According to GGA-PBE, Cu$_3$AgSe$_2$ (space group R$\bar{3}$m, no. 166) has a cell volume per atom of 17.5 Å³ per atom. At the rVV10 level, InB2N3 (space group Fmm2) shows an electron band mass of 0.76 m_e. According to PET-OMat-S (machine-learned potential), SnSi$_6$C$_7$ (space group R3m, no. 160) (uniaxially strained by -1.5% along [1$\bar{1}$00]) has a strain energy per atom of 3.040 meV/atom and a uniaxial stress (tension positive) of -5.794 GPa. At the PBE+D3(BJ) level, beta-GaSe (space group P63/mmc) shows a G$_H$ of 19.26 GPa, a polycrystalline Young's modulus (Hill) of 47.90 GPa and an energy relative to the P$\bar{6}$m2 phase of 0.70 meV/atom. According to PET-OMAD-S (machine-learned potential), B2 AlNi (space group Pm$\bar{3}$m, no. 221) (uniaxially strained by +1% along [111]) has a cell volume per atom of 11.8 Å³ per atom. Experiment gives unstrained AlNi (Pm-3m) a volume of 11.96 Å³/atom (diffraction). At the HSEsol level, β-cristobalite SiO$_2$ (space group Fd$\bar{3}$m, no. 227) shows a computed minimum direct band gap of 7.216 eV. In the lab, SiO2 (P42/mnm) shows an optical gap of 8.75 eV (single crystal, 290 K, optical absorption threshold). According to GGA-PBEsol, rhombohedral Sb (space group R-3m) has a cell volume per atom of 29.9 Å³ per atom. Measurements on it find a volume of 30.20 Å³/atom (diffraction). At the GGA-PBE level, Nb2CN (space group Pmm2) (+2% biaxial strain in the (100) plane) shows a frequency of the lowest Γ-point optical mode (negative values denote imaginary frequencies) of 171.4 1/cm. According to GGA-PBEsol, Ga$_7$BP$_8$ (space group Pm, no. 6) (remark: doubtful) has a static dielectric constant κ of 12.5. According to PBE0@PBE, Cs$_2$GeF$_6$ (space group Fm$\bar{3}$m, no. 225) has a computed minimum direct band gap of 9.443 eV. According to PET-OMAD-S (machine-learned potential), AlGaPSb (space group Pmm2, no. 25) has a B$_0$ of 63 GPa. At the GGA-PBE level, ZnGeN$_2$ (space group P2$_1$/c, no. 14) (uniaxially strained by +2% along [100]) shows a cell volume per atom of 12.5 Å³ per atom. Measurements on unstrained ZnGeN2 (Pna21) find a volume of 11.40 Å³/atom (diffraction). According to PET-OMAD-S+D3(BJ) (machine-learned potential), CuLiO$_2$ (space group C2/m, no. 12) (remark: without LO-TO splitting) has a highest optical phonon frequency at Γ of 649 1/cm. At the GGA-PBE level, Pb$_5$S$_4$Se (space group C2/m, no. 12) (remark: doubtful) shows an electron band mass of 0.15 m_e. At the MACE-MPA-0 (machine-learned potential) level, a freestanding sheet of ReNb$_2$S$_6$ shows a heat of formation of -0.86 eV per atom. At the PET-OMat-S (machine-learned potential) level, VSi$_3$C$_4$ (space group P3m1, no. 156) shows a frequency of the lowest Γ-point optical mode (negative values denote imaginary frequencies) of 119.8 1/cm. At the r²SCAN level, IrPd$_3$ (space group C2/c, no. 15) (in the Pd$_3$Ni lattice) shows an average nearest-neighbor distance of 2.671 angstrom and a mean distance d$_{avg}$ of the 12 nearest atoms from the Ir site of 2.710 angstrom. At the GGA-PBE level, Al$_3$In$_2$CuO$_8$ (space group Cm, no. 8) ((001) plane strained biaxially by +1.6%) shows a d$_{max}$ from Al to its first coordination shell of 2.016 angstrom and a (001) out-of-plane strain of -1.664 %. At the PET-OMat-S (machine-learned potential) level, In2AlGaP4 (space group Pm) shows a heat of formation of -0.36 eV per atom. According to r2SCANh, Sc$_2$InBN$_4$ (space group Cm, no. 8) ((010) plane strained biaxially by -1.5%) has a computed E$_g$ of 1.85 eV. According to LDA, In4Se3S (space group P3m1) (+2% biaxial strain in the (0001) plane) has a cell volume per atom of 28.0 Å³ per atom. At the HSE06@PBE level, ZrHfSi$_2$O$_8$ (space group I$\bar{4}$m2, no. 119) (uniaxially strained by +2% along [001]) shows a computed minimum direct band gap of 7.213 eV. According to GGA-PBE, FeCo2Si (space group Fm-3m) (+0.5% biaxial strain in the (001) plane) has a magnetic moment of 1.36 μB/atom. In the lab, unstrained FeCo2Si (Heusler L2_1, Fm-3m) shows a saturation moment per atom of 1.5 μB (low temperature magnetometry). At the rev-vdW-DF2 level, clausthalite (PbSe) (uniaxially strained by +2% along [110]) shows a cell volume per atom of 29.6 Å³ per atom. In the lab, unstrained PbSe (Fm-3m) shows a volume of 28.71 Å³/atom (diffraction). According to SevenNet-l3i5 (machine-learned potential), TaFeBa$_2$O$_6$ (space group P4/mmm, no. 123) has a cell volume per atom of 13.9 Å³ per atom. At the GGA-PBE level, AgLiB$_2$ (space group P$\bar{6}$m2, no. 187) (pressurized to 6 GPa) shows an electronic DOS in a window of about ±0.2 eV centered on the Fermi energy of 0.147 states/eV per atom. At the SCAN level, Ge$_2$SSe$_3$ (space group C2, no. 5) (remark: doubtful: it includes the strain energy of another functional's geometry) shows a heat of formation of -0.31 eV per atom. At the GGA-PBE level, GaIn$_3$Te$_4$ (space group I422, no. 97) (pressurized to 1 GPa) shows a cell volume per atom of 30.6 Å³ per atom. According to HSE06@PBE, SnSrSe$_3$ (space group Pnma, no. 62) has a computed minimum direct band gap of 0.841 eV. According to GGA-PBE, Ru2AlO4 (space group Fd-3m) has a magnetic moment of 0.14 μB/atom. According to GGA-PBE, In$_2$CuGeO$_6$ (space group P$\bar{6}$m2, no. 187) (remark: doubtful) has a heat of formation of -1.27 eV per atom. According to GGA-PBE, SnTiBa$_2$O$_6$ (space group P4/mmm, no. 123) (under biaxial strain of -3% in the (001) plane, other dimensions fixed) has an average nearest-neighbor distance of 2.144 angstrom, a shortest O nearest-neighbour distance of 1.933 angstrom and a d$_{max}$ from O to its first coordination shell of 2.060 angstrom.